Simulation summary

Q: What does r²SCAN give for rhombohedral Hf12ZrN7 (R-3, #148)?
A: The atomic volume is 15.1 Å³ per atom.

Q: What does r2SCANh give for trigonal BiNi2O6 (P-31m, #162)?
A: The atomic volume is 10.4 Å³ per atom.

Q: What does r²SCAN give for cubic Cd2Cr3IrSe8 (P4332, #212)?
A: The atomic volume is 22.4 Å³ per atom.

Q: What does r2SCAN+rVV10 give for monoclinic Ga12SbP11 (Cm, #8)?
A: The atomic volume is 20.7 Å³ per atom.

Task: estimate the r2SCAN+U result for orthorhombic Ba2MoO5 (Pna21, #33).
Answer: atomic volume 15.5 Å³ per atom

Q: What does r²SCAN give for trigonal Hf4Pb2C3 (P-3m1, #164)?
A: The atomic volume is 17.7 Å³ per atom.

Task: estimate the r²SCAN result for hexagonal V3GaC2 (P63/mmc, #194).
Answer: atomic volume 10.8 Å³ per atom

Task: estimate the r²SCAN result for tetragonal Al2PBr3 (I-42d, #122).
Answer: atomic volume 27.9 Å³ per atom

Q: What does HSE06 give for ZrTi2O6 (P1)?
A: The atomic volume is 10.8 Å³ per atom.

Q: What does r²SCAN give for orthorhombic MgGaAlON2 (Cmc21, #36)?
A: The atomic volume is 11.3 Å³ per atom.

Q: What does r²SCAN give for monoclinic MnCoC (P21/c, #14)?
A: The atomic volume is 9.8 Å³ per atom.

Q: What does r²SCAN give for trigonal KZr2RhIr3PdAl2SbAs (P3m1, #156)?
A: The atomic volume is 19.2 Å³ per atom.

Q: What does r2SCAN+rVV10 give for trigonal TlZr4Te5 (P3m1, #156)?
A: The atomic volume is 26.1 Å³ per atom.

Task: estimate the HSE06 result for tetragonal LiGaSi2N4 (I-4, #82).
Answer: atomic volume 9.8 Å³ per atom

Task: estimate the r2SCAN+rVV10 result for Li2In5As3Te4 (I-4m2).
Answer: atomic volume 30.5 Å³ per atom

Q: What does HSE06 give for orthorhombic ZnBeGeSiN4 (Pmn21, #31)?
A: The atomic volume is 9.7 Å³ per atom.

Q: What does r2SCAN+rVV10 give for hexagonal KSc12Mg12B42 (P-62m, #189)?
A: The atomic volume is 11.8 Å³ per atom.

Task: estimate the r2SCAN+rVV10 result for V3O7 (Cc).
Answer: atomic volume 10.0 Å³ per atom

Task: estimate the r²SCAN result for Ruddlesden-Popper Sr2FeO4.
Answer: atomic volume 13.0 Å³ per atom

Q: What does r²SCAN give for orthorhombic CuInUS3 (Cmcm, #63)?
A: The atomic volume is 23.7 Å³ per atom.

Q: What does HSE06+D3 give for triclinic TlRe8Te8Se8Cl31 (P1, #1)?
A: The atomic volume is 26.6 Å³ per atom.

Task: estimate the r2SCAN+rVV10 result for trigonal NaSr2Ni2Zn (P-3m1, #164).
Answer: atomic volume 29.0 Å³ per atom

Task: estimate the r²SCAN result for orthorhombic LuGe2 (Cmmm, #65).
Answer: atomic volume 20.2 Å³ per atom

Experimentally, BeF2 (P6222) has a volume of 12.43 Å³/atom (diffraction).
Task: estimate the r2SCAN+rVV10 result for monoclinic BeF2 (C2/m, #12).
Answer: atomic volume 15.1 Å³ per atom

Task: estimate the r2SCAN+rVV10 result for monoclinic KNbTe2 (P21/m, #11).
Answer: atomic volume 28.1 Å³ per atom

In experiments on ScSi2 (P6/mmm), the volume is 14.97 Å³/atom (diffraction).
Q: What does r²SCAN give for orthorhombic ScSi2 (Cmcm, #63)?
A: The atomic volume is 16.8 Å³ per atom.

Q: What does r2SCAN+rVV10 give for rhombohedral CsGa(SeO4)2 (R-3, #148)?
A: The atomic volume is 15.6 Å³ per atom.

Task: estimate the r²SCAN result for orthorhombic Pt3Ag2 (Cmc21, #36).
Answer: atomic volume 16.0 Å³ per atom

Q: What does r²SCAN give for tetragonal NbNi6Al (P4/mmm, #123)?
A: The atomic volume is 11.5 Å³ per atom.

Q: What does r2SCAN+rVV10 give for tetragonal AgAu2TaSe4 (P-42m, #111)?
A: The atomic volume is 27.8 Å³ per atom.

Q: What does r2SCAN+D4 give for orthorhombic LaSiC6 (Pmmn, #59)?
A: The atomic volume is 12.2 Å³ per atom.

Task: estimate the r2SCAN+rVV10 result for trigonal Mg3Sc6Hf2Te16 (P-3m1, #164).
Answer: atomic volume 29.3 Å³ per atom